Simulation summary

Calculations on NW₂ (P6₃/mmc) (+3% isotropic strain within the (101̄0) plane) with HSE (remark: without LO-TO splitting) yield a top zone-centre optical mode of 549 cm-1.

Calculations on AgCdCuSe₄Si (I4̄) (at the lattice parameters of AgCuZnSiSe₄) with GGA-PBEsol yield a calculated E_gap of 0.46 eV.

Calculations on AsAuCs₂ (Cmcm) (at a pressure of 4 GPa) with HISS+SOC yield a calculated lowest direct bandgap of 1.405 eV.

Calculations on O₆ScSr₂Ta (P4/mmm) with HSE (remark: without LO-TO splitting) yield a top zone-centre optical mode of 864 cm-1.

With HSE, we obtain for V2Ni3Pd (Pmm2) a formation enthalpy of -0.16 eV/atom.

With HSE12, we obtain for GePdSiTi (Pmn2₁) a calculated E_gap of 0.00 eV.

Calculations on ordered Ge₀.₅Si₀.₅C (P4̄m2) (at a pressure of 8 GPa) with r²SCAN yield a (V − V0)/V0 of -3.494 %.

In experiments on Ba2BiO6Sb (R-3), a = 6.057, c = 14.781 Å (diffraction). Calculations on rhombohedral double perovskite Ba₂BiO₆Sb with r²SCAN yield a theoretical density of 7.409 g/cm^3, a ⟨dNN⟩ of 2.186 angstrom, a lattice constant a of 6.080 angstrom, a unit-cell edge length c of 14.73 angstrom and a mean interatomic distance between barium and its 6 nearest neighbouring atoms of 2.886 angstrom.

With HSE, we obtain for Bi₂La₂LuPSbY (Pm) an average DOS within approximately ±0.4 eV of the Fermi level of 0.113 states/eV per atom, a highest Gamma-point phonon wavenumber of the calculated cell of 225.6 cm-1 and a mixing enthalpy with respect to P2/m La₂Y₂PSbBi₂ and P2/m La₂Lu₂PSbBi₂ of -0.700 meV/atom.

With HSEsol+SOC, we obtain for Ta2NbRu (P4/mmm) (-2.25% biaxial strain in the (100) plane) a calculated E_gap of 0.00 eV.

Calculations on BFSe (Amm2) with rVV10 yield a K0 of 20 GPa.

With BLYP, we obtain for BaC₂Ru₂ (I4/mmm) an average DOS within approximately ±0.2 eV of the Fermi level of 0.477 states/eV per atom.